Computed values

compound  symmetry  system  functional  result  expt.
Rb2Cu9S6  P-3m1  -  r2SCAN meta-GGA  formation enthalpy -0.43 eV atom⁻¹  -
WReGa  P4/nmm  -  r2SCAN meta-GGA  formation enthalpy -0.07 eV atom⁻¹  -
H–Si–O–Si(O)(O)–OH dimers at +2% strain  -  -  DFT (PBE)  strain and steric energy penalty 0.00 eV per dimer; ionization energy 4.74 eV  -
CdTe (cadmium(II) telluride)  -  -  the study of doping limits (r2SCAN+rVV10, against HSE06's band edges)  VBM-referenced Fermi energy at the hole-doping limit -0.26 eV; n-type doping limit (E_CBM − EF) -0.30 eV  -
ZnTlP3O9  P-6c2  -  r2SCAN meta-GGA  high-frequency dielectric constant ε∞ (r2SCAN) 2.84  -
O-bridged dimer H–Si(NH)–O–Si(O)(O)–OCH3 at an applied strain of +2%  -  -  VASP (PBE, initial state)  shift of the nitrogen 1s core level -0.44 eV; ΔBE(Si 2p, right atom) 1.55 eV  -
(1 3 1) CoTbGe2 surface  Cmcm  -  PET-MAD, on a structure that it relaxed and DFT didn't  energy of adsorption of CH3 from a machine-learning force field (MLFF) at the MLFF-relaxed geometry 0.03 eV  -
CoKS2  R-3m  -  r2SCAN+rVV10  magnetic moment per atom 0.00 μB per atom  -
Ca(OH)2 (calcium dihydroxide)  P-3m1  -  r2SCAN+rVV10  dimensionless Fröhlich parameter α (electrons) 2.66; large-polaron binding energy Ep (electrons) 190.0 meV; hole Fröhlich coupling constant α 5.46; binding energy of the large hole polaron 406.1 meV; total (electronic + ionic) dielectric constant used for polaron modeling 9.2; average energy of the polar LO modes 69 meV  -
Ga3Hf2Sb  Cmcm  -  r2SCAN meta-GGA  bulk modulus B0 108 GPa  -
Sc2Ba2O5  Ima2  compare: mixture  RPBE against the same mixture  RPBE energy relative to the mixture of competing phases 3 meV per atom  -
H2N–Si(O)–Si(NH)–NH2 dimer with NH inserted into the dimer bond (−1% applied strain)  -  -  VASP (PBE, half hole)  shift of the oxygen 1s core level -1.04 eV; ΔBE(Si 2p, right atom) 1.43 eV  -
Si2ON2  Cmc21  -  r2SCAN meta-GGA  calculated lowest direct bandgap 5.61 eV  -
Ni12TiSi3  Im-3m  -  r2SCAN meta-GGA  calculated density 8.16 g cm⁻³; energy above the lowest-energy combination of other phases 17 meV per atom; cohesive energy Ec 5.09 eV atom⁻¹; density of states at the Fermi level 0.42 per eV per atom  -
Pb3Br7  C2/m  -  HSE06 hybrid DFT  calculated band-gap energy 2.97 eV  -
Pt3U  Pm-3m  -  r2SCAN meta-GGA  V/N 17.9 Å³/atom  Pt3U (P63/mmc): volume = 17.62 Å³/atom (diffraction)
β-ThNa2F6  -  -  r2SCAN meta-GGA  formation enthalpy -3.85 eV atom⁻¹  -
1T-zirconium disulphide  -  -  r2SCAN meta-GGA  magnetic moment per atom 0.00 μB per atom  -
Pt2In3  P-3m1  (0001) surface  learned potential, on a structure that it relaxed and DFT didn't  energy of adsorption of COOH from a machine-learning force field (MLFF) at the MLFF-relaxed geometry -0.65 eV; energy of adsorption of HCOO from a machine-learning force field (MLFF) at the MLFF-relaxed geometry -0.79 eV; ΔE_ads(COOH) − ΔE_ads(HCOO) (MLIP energies, MLIP-optimized structure) 0.14 eV  -
Y3PtTeBr2  R3m  -  optB86b-vdW  formation enthalpy -1.50 eV atom⁻¹  -
AlO(OH) (aluminium oxide hydroxide)  Cmc21  -  r2SCAN meta-GGA  calculated density 3.11 g cm⁻³; energy above the lowest-energy combination of other phases 6 meV per atom; cohesive energy Ec 5.39 eV atom⁻¹  AlO(OH) (diaspore, α, Pnma): density = 3400 kg/m³ (298 K)
AlAcO3  Pm-3m  compare: mixture  DFT-LDA  LDA equilibrium volume 11.08 Å³/atom; LDA formation energy -3.698 eV atom⁻¹  -
Ba5Pd2H3  C2/m  (001) surface  r2SCAN meta-GGA  specific surface energy 0.34 J/m²  -
ZrBaRa2O5  P4/mmm  -  r2SCAN meta-GGA  V/N 18.9 Å³/atom  -